Calculated properties

Calculations on dimorphite (As4S3) (external pressure of 1.5 GPa) with rev-vdW-DF2 yield a V/N of 23.4 Å³/atom. Experimentally, As4S3 (Pnma) at ambient pressure has a volume of 26.08 Å³/atom (diffraction). With MACE-MPA-0 (machine-learned potential), we obtain for Heusler SnCo2Ti ((110) biaxial strain, ε = +1.5%) a V/N of 14.1 Å³/atom. In experiments on unstrained SnCo2Ti (Fm-3m), the volume is 14.02 Å³/atom (diffraction). Calculations on AsTe2 [R-3m] with HSE06+D3(BJ) yield a V/N of 25.5 Å³/atom. Calculations on RhCo4 [I4/m] (external pressure of 16 GPa) with DFT (r2SCAN) (remark: doubtful) yield a V/N of 10.9 Å³/atom. Calculations on CsCl-type LaSb [Pm-3m] with LAK yield a V/N of 32.7 Å³/atom. In experiments on LaSb (Fm-3m), the volume is 33.93 Å³/atom (diffraction). Calculations on MgPd4Zn2Ga [Cmmm] (at 16 GPa) with DFT-PBEsol yield a V/N of 13.1 Å³/atom. Calculations on Hf2Pt2GaBi [Cm] with PET-OMat-S (machine-learned potential) yield a V/N of 21.5 Å³/atom. With hybrid DFT (HSE06), we obtain for PdSe2 [C2/m] a V/N of 20.2 Å³/atom. When PdSe2 (Pbca) is measured, the volume is 21.20 Å³/atom (diffraction).